Formula, Symmetry, System, measured, Theory, Remark, Result
monoclinic Pb3ZrHfTiO9, "Pm, #6", -, -, optB86b-vdW, -, direction-averaged hole mass mh (harmonic mean) 0.557 m0
rhombohedral AlBN2, "R3m, #160", -, -, PET-MAD-S 1.6 (machine-learned potential), -, volume 8.2 Å3/atom
KAuF4, I4/mcm, "O substituting for F, 1 in 16", -, GGA-PBEsol, doubtful: it includes the strain energy of another functional's geometry, energy of substitution 2.81 eV
cristobalite-type GeO2, "P41212, #92", "(001) face, 9.0 Å thick film", "bulk GeO2 (rutile, P42/mnm): band gap = 4.68 eV (10 K, optical absorption)", HSE06@PBE, -, computed energy band gap 4.07 eV
tetragonal LaNiBN, "P4/nmm, #129", "Fe substituting for Ni (Fe_Ni), 1 of 8 replaced", -, SevenNet-0 (machine-learned potential), -, energy of substitution 0.56 eV
monoclinic Ge2STe, "Cm, #8", "(010) face, 6.0 Å thick film", -, HSE03, -, computed energy band gap 1.10 eV
Ti2CS MAX phase, -, "neutral interstitial C (C_i), 32-site supercell, all Δμ = 0 relative to the elemental phases", -, SCAN, doubtful: it includes the strain energy of another functional's geometry, ΔEf 3.50 eV
hexagonal ZnTiO3, -, -, -, r²SCAN, -, volume 10.4 Å3/atom
orthorhombic SnSiO4, "Cmmm, #65", "(010) face, 6.4 Å thick film", -, GGA-PBEsol, -, conduction band minimum below the vacuum level 5.93 eV
monoclinic In3Ga3Se2Te4, "Cm, #8", -, -, r2SCAN+D3(BJ), -, cell parameter a 18.19 angstrom; unit-cell parameter b 4.087 angstrom; unit cell dimension c 10.59 angstrom; calculated density 5.300 g/cm³; average distance from each atom to its closest neighbor 2.612 angstrom; β (conventional cell) 103.3 °
cubic BaSrHfTiO6, "F-43m, #216", -, -, MACE-MPA-0 (machine-learned potential), doubtful: the cell and its end members may not have kept one structure, "energy of mixing ΔE_mix (reference states: BaSrTi2O6 and BaSrHf2O6, both in space group Fm-3m) 3.357 meV per atom"
orthorhombic WMoTe4, "Pmn21, #31", "two-dimensional (2D) nanosheet, 3 layers thick", -, r2SCAN+SOC, -, computed energy band gap 0.00 eV